Simulation summary

| formula | space group | system | functional | volume [Å³/atom] | observed |
|---|---|---|---|---|---|
| AsSb3Se2Te4 | R3m | - | r²SCAN+D3(BJ) | 29.7 | - |
| barium zinc fluoride (Ba2ZnF6) | P-3m1 | - | SevenNet-0+D3(BJ) (machine-learned potential) | 15.0 | - |
| cobalt hafnium silicide (Co2HfSi2) | Fmmm | - | HSE | 13.0 | - |
| Mg7S2Se3Te2 | R3m | biaxial ε_∥ = +2%, (0001) plane | MACE-MPA-0 (machine-learned potential) | 28.6 | - |
| Ta2NbC3 | P4/nmm | - | BLYP | 11.6 | - |
| Ru-Co compound Ru2Co | P-62m | - | r²SCAN | 12.4 | - |
| cubic Na3SbSe4 | I-43m | - | GGA-PBEsol | 25.3 | volume 26.38 Å³/atom (diffraction) |
| tetragonal CsO2 | - | - | PET-MAD-S 1.6 (machine-learned potential) | 22.8 | volume 24.55 Å³/atom (diffraction) |